First-principles data

| crystal | symmetry | case | theory | remark | result | expt. |
|---|---|---|---|---|---|---|
| CsF6Mn | R-3m | - | r2SCAN | - | density 3.690 g/cm³; ⟨d_NN⟩ 1.931 Å; mean distance d_avg of the 6 nearest atoms from the Mn site 1.770 Å | - |
| Ca4PdSe6 | R-3c | - | HSE06@PBE | - | theoretical smallest direct gap 0.637 eV | - |
| Cd2MgS2Se | I4mm | - | vdW-DF3-opt2 | doubtful: it includes the strain energy of another functional's geometry | formation energy per atom -0.9 eV per atom | - |
| ordered GaTe0.5Se0.5 | P-3m1 | at p = 8 GPa | HSE06+D3 | - | theoretical electronic band gap 0.7 eV | GaTe0.5Se0.5 (alloy, monoclinic, C2/m): band gap 1.8 eV (nanostructure, photoluminescence) |
| GeSe2 | Fdd2 | sheared by +1.8% between the [100] and [010] axes | r2SCAN | - | hole conductivity effective mass (directional harmonic mean) 3.409 m_0; elastic strain energy 0.436 meV atom⁻¹; stress in shear 0.246 GPa | - |
| Co7Ge4Ni | C2/m | - | HSE03 | - | theoretical electronic band gap 0.0 eV | - |
| NbS2Se6W3 | P-6m2 | - | LDA | doubtful: it includes the strain energy of another functional's geometry | formation energy per atom -0.7 eV per atom | - |
| YAgTe2 | P-3m1 | - | AM05 | - | volume 27 Å3/atom | - |
| Nb2Cr3Ru | R-3m | - | r²SCAN+SOC | - | density of states N(E) averaged over approximately E_F ± 0.2 eV 1.382 states/eV per atom | - |
| orthorhombic GeN2Zn | Pna21 | uniaxial strain ε = +0.75% along [100] | SevenNet-l3i5+D3(BJ) (machine-learned potential) | - | volume 12 Å3/atom | unstrained GeN2Zn (Pna21): volume 11.40 Å³/atom (diffraction) |
| MgPb4S5 | R-3m | - | r2SCAN | - | formation energy per atom -0.8 eV per atom | - |
| Al3Ni2Pt | Cmmm | - | HISS | - | volume 13 Å3/atom | - |
| Al2MoTi3 | P-3m1 | uniaxial strain ε = -1.5% along [0001] | r2SCAN | - | theoretical electronic band gap 0.0 eV | - |
| As3B2Ga2N | Amm2 | - | HSE06 | without LO-TO splitting | maximum zone-center phonon frequency (no LO-TO splitting) 705 cm^-1 | - |
| Se | C2221 | -3% uniaxial strain along [010] | LDA | doubtful: it relaxed to a cell whose proportions differ from the given one's by over 8% | theoretical smallest direct gap 0.890 eV | unstrained Se (P3221): smallest direct gap 1.95 eV (at an unstated temperature) |
| Cs2SiZn | Cmcm | (001)-plane biaxial strain: -1% | PBEsol | - | hole conductivity effective mass (directional harmonic mean) 0.436 m_0; elastic strain energy 0.629 meV atom⁻¹; half-trace of the in-plane stress tensor (compression negative) -0.286 GPa | - |
| Ca4O5S3Sn2 | Pm | (001)-plane biaxial strain: +0.5% | PBEsol | - | CBM effective mass 0.31 m_0 | - |
| Cu6Ir | R-3m | - | MACE-MPA-0 (machine-learned potential) | - | volume 12 Å3/atom | - |
| MgTiF6 | Fm-3m | - | PBEsol | - | theoretical smallest direct gap 4.638 eV | - |
| PTi | Fm-3m | using the ScP cell parameters | LDA | - | density of states N(E) averaged over approximately E_F ± 0.2 eV 0.923 states/eV per atom; ⟨v_F⟩ 3.929 10⁵ m/s | - |
| Au2LaLiZn2 | C2/m | - | r2SCAN | - | density of states N(E) averaged over approximately E_F ± 0.2 eV 0.517 states/eV per atom; isotropic shear modulus μ (Hill approximation) 21.50 GPa; VRH-averaged elastic modulus E 59.13 GPa; ν_VRH 0.375; speed of sound (longitudinal, polycrystalline) 3.387 km s⁻¹; isotropic aggregate V_S 1.515 km s⁻¹ | - |
| AgAuLa2O4 | P-1 | uniaxial strain ε = +2% along [010] | r2SCAN | - | elastic strain energy 1.703 meV atom⁻¹; applied uniaxial stress (σ > 0 for tension) 1.599 GPa | - |
| CuK2 | P6/mmm | - | LDA | - | min. optical phonon freq. at Γ (imag. as negative) -55.40 cm^-1 | - |
| H4I4SeSn4Te3 | R3m | - | SCAN+rVV10 | - | CBM effective mass 0.50 m_0 | - |